| Formula | Symmetry | Theory | Remark | B/G ratio | Longitudinal speed of sound [km/s] | Transverse elastic wave velocity vt [km/s] | vm [km/s] | Debye temperature [K] | Minimal lattice thermal conductivity (k_min) [W/(m·K)] | experimental value |
|---|---|---|---|---|---|---|---|---|---|---|
| YCuC | C2/m, #12 | DFT-r2SCAN | metallic, and in good metals electrons carry most of the heat | 2.71 | 5.07 | 2.52 | 2.83 | 339 | 0.91 | - |
| BaPd2Zn5 | Immm | DFT-r2SCAN | metallic, and in good metals electrons carry most of the heat | 2.58 | 3.17 | 1.60 | 1.79 | 199 | 0.49 | - |
| AlVMoO₇ | Pnma, #62 | DFT-r2SCAN | - | 2.16 | 6.48 | 3.47 | 3.87 | 478 | 1.3 | - |
| Y3MgIr2 | P4/mmm | DFT-r2SCAN | metallic, and in good metals electrons carry most of the heat | 2.63 | 3.68 | 1.85 | 2.07 | 219 | 0.51 | - |
| SrNi(SO₄)₂ | R3̄, #148 | r2SCAN+U | - | 1.59 | 5.60 | 3.27 | 3.63 | 477 | 1.3 | - |
| Bi₃ReO₈ | I2₁3, #199 | DFT-r2SCAN | - | 1.89 | 2.97 | 1.66 | 1.84 | 217 | 0.55 | - |
| BaCr2S3 | Cmcm | DFT-r2SCAN | - | 2.16 | 3.81 | 2.04 | 2.28 | 240 | 0.55 | - |
| Ca₂TeO₅ | C2/c, #15 | DFT-r2SCAN | - | 1.87 | 6.76 | 3.78 | 4.21 | 529 | 1.4 | - |
| GdPdSb | P6₃mc, #186 | DFT-r2SCAN | metallic, and in good metals electrons carry most of the heat | 2.12 | 4.00 | 2.15 | 2.40 | 252 | 0.57 | - |
| half-Heusler TiCoSb | - | DFT-r2SCAN | - | 1.82 | 5.94 | 3.35 | 3.72 | 434 | 1.1 | longitudinal speed of sound 5.699 km/s, transverse speed of sound 3.237 km/s, Debye temperature 416 K (polycrystal, from elastic constants, from speeds of sound) |
| HfZr3 | P63/mmc | DFT-r2SCAN | metallic, and in good metals electrons carry most of the heat | 2.12 | 4.47 | 2.40 | 2.68 | 280 | 0.63 | - |
| Mg₁₄ZnMnO₁₆ | P4/mmm, #123 | r2SCAN+U | - | 1.35 | 9.19 | 5.61 | 6.20 | 873 | 2.5 | - |